First-principles data

## GaCrSbO6 [P42nm], at 300 K
r²SCAN+U results
50% thermal conductivity accumulation frequency at 100 nm grain size: 119 1/cm
90% thermal conductivity accumulation frequency at 100 nm grain size: 259 1/cm

## HfCuSi2 [P4/nmm]
DFT-r2SCAN results
phonon cutoff frequency: 382 1/cm
mean vibrational frequency: 223 1/cm
θD (from mean phonon frequency): 427 K
width of the widest forbidden frequency range between phonon bands: 24 1/cm
ZPE: 41.4 meV/atom
specific heat cv at 298 K: 0.300 kJ/(kg K)

## In₃AsSe₃ [No. 31], at a temperature of 300 K
r²SCAN+rVV10 results
κ-weighted median phonon group velocity for transport along the least conductive direction: 1.1 km/s
κ-weighted median phonon lifetime for transport along the least conductive direction: 22 ps

## magnesium tungsten oxide MgWO₄ [No. 60]
DFT-r2SCAN results
mean energy of the longitudinal polar phonons: 76 meV

## potassium thallium oxide KTlO [No. 12]
r²SCAN+rVV10 results
V/N: 22.7 Å^3/atom
measured: volume = 23.41 Å³/atom (diffraction)

## tungsten nitride WN₂ [No. 181]
DFT-r2SCAN results
phonon cutoff frequency: 1224 1/cm

## cubic perovskite BaTiO₃, mobile electrons
HSE06 + spin-orbit coupling results
max. power factor/τ (T = 300 K): 26 ×10¹⁰ W/(m K² s)
max. power factor/τ (T = 600 K): 68 ×10¹⁰ W/(m K² s)
max. power factor/τ (T = 900 K): 110 ×10¹⁰ W/(m K² s)

## KMgH3 [Pm-3m]
DFT-r2SCAN results
averaged K self-IFC: 48 N/m
averaged Mg self-IFC: 106 N/m
averaged H self-IFC: 49 N/m